{"compound": "Ta4Ru", "space_group": "I4/m", "method": "mBEEF", "cell volume per atom [A^3/atom]": 16}
{"compound": "Ag2As2BaCa", "space_group": "No. 164", "method": "r²SCAN", "cell volume per atom [A^3/atom]": 25}
{"compound": "Hf5N4", "space_group": "No. 87", "system": "(110) plane strained biaxially by -2.4%", "method": "r²SCAN", "cell volume per atom [A^3/atom]": 12}
{"compound": "F6GeSr", "space_group": "No. 225", "method": "PBEsol+D3(BJ)-ATM", "cell volume per atom [A^3/atom]": 18}
{"compound": "NiPd2CuSn4", "space_group": "C2/m", "system": "-2.4% uniaxial strain along [001]", "method": "GGA-PBEsol", "cell volume per atom [A^3/atom]": 19}
{"compound": "Ag", "space_group": "No. 225", "system": "(110) plane strained biaxially by +0.75%", "method": "SCC-DFTB (tight binding)", "cell volume per atom [A^3/atom]": 19, "experiment": "unstrained Ag (Fm-3m): volume 17.06 Å³/atom (diffraction)"}
{"compound": "AlLaS3", "space_group": "No. 167", "method": "MACE-MPA-0+D3(BJ) (machine-learned potential)", "cell volume per atom [A^3/atom]": 20}
{"compound": "Ag3AlGa2S6", "space_group": "No. 159", "system": "+2.4% strain applied along the [11-20] axis", "method": "r²SCAN", "cell volume per atom [A^3/atom]": 19}
{"compound": "AuInNi2", "space_group": "No. 123", "system": "(100) plane strained biaxially by +0.75%", "method": "MACE-MPA-0 (machine-learned potential)", "cell volume per atom [A^3/atom]": 15}
{"compound": "Cu5Ni2", "space_group": "No. 166", "method": "GGA-PBEsol", "cell volume per atom [A^3/atom]": 11}
{"compound": "Na4Cu2I5Cl", "space_group": "C2/m", "method": "GGA-PBEsol", "cell volume per atom [A^3/atom]": 28}
{"compound": "Ca4Sn2S3O5", "space_group": "Pm", "system": "-1% biaxial strain in the (001) plane", "method": "r²SCAN", "cell volume per atom [A^3/atom]": 17}
{"compound": "AgCNO", "space_group": "No. 6", "method": "HSE06+D3", "cell volume per atom [A^3/atom]": 15}
{"compound": "LuO4Ta", "space_group": "No. 36", "system": "+2% strain applied along the [001] axis", "method": "GGA-PBEsol", "cell volume per atom [A^3/atom]": 13, "experiment": "unstrained LuO4Ta (P2/c): volume 11.92 Å³/atom (diffraction)"}
{"compound": "MgInF5", "space_group": "Immm", "method": "r²SCAN", "cell volume per atom [A^3/atom]": 14}
{"compound": "Cd5MgS3Se3", "space_group": "No. 156", "method": "SevenNet-l3i5 (machine-learned potential)", "cell volume per atom [A^3/atom]": 28}
{"compound": "Ag2HgSe3SiTe", "space_group": "No. 8", "method": "GGA-PBEsol", "cell volume per atom [A^3/atom]": 26}
{"compound": "CGeSi", "space_group": "No. 46", "method": "SOGGA", "cell volume per atom [A^3/atom]": 13}
{"compound": "CCl2F3I", "space_group": "No. 64", "system": "+1.2% strain applied along the [001] axis", "method": "r²SCAN+D3(BJ)", "cell volume per atom [A^3/atom]": 21}
{"compound": "Al3Fe5", "space_group": "No. 65", "system": "+0.75% strain applied along the [001] axis", "method": "DFT-LDA", "cell volume per atom [A^3/atom]": 11}
{"compound": "Co4Rh3Ti", "space_group": "No. 25", "method": "GGA-PBEsol", "cell volume per atom [A^3/atom]": 12}
{"compound": "ordered Hf0.75Zr0.25O2", "space_group": "No. 115", "system": "(001) plane strained biaxially by -3%", "method": "GGA-PBEsol", "cell volume per atom [A^3/atom]": 10}
{"compound": "AlCu2GaO4", "space_group": "No. 187", "method": "DFT-LDA", "cell volume per atom [A^3/atom]": 10}
{"compound": "Al4NP2As", "space_group": "Pm", "method": "GGA-PBEsol", "cell volume per atom [A^3/atom]": 18}